First-principles data

- Li2Ti3NbO8 (P4332): PET-OMat-S (machine-learned potential) volume 11 Å³ per atom
- B2 RhMn: rSCAN volume 14 Å³ per atom [measured: volume = 14.20 Å³/atom (diffraction)]
- MgPSe3 (R-3): HSE06+D3(BJ) (remark: doubtful: it includes the strain energy of another functional's geometry) formation enthalpy -0.7 eV atom⁻¹
- NaTlBr2Cl2 (Cm): rev-vdW-DF2 formation enthalpy -1.1 eV atom⁻¹
- ZnPbTi4N2 (P-6m2), -0.8% biaxial strain in the (0001) plane: LDA volume 13 Å³ per atom
- Ca6Al2O (Fm-3m): HISS (remark: without LO-TO splitting) highest phonon wavenumber at q = 0 (without LO–TO splitting) 311 cm-1
- FeZn2Ag (P4/mmm): PBEsol theoretical E_g 0.0 eV
- HgIn2S4 (I-4): SevenNet-0+D3(BJ) (machine-learned potential) formation enthalpy -0.5 eV atom⁻¹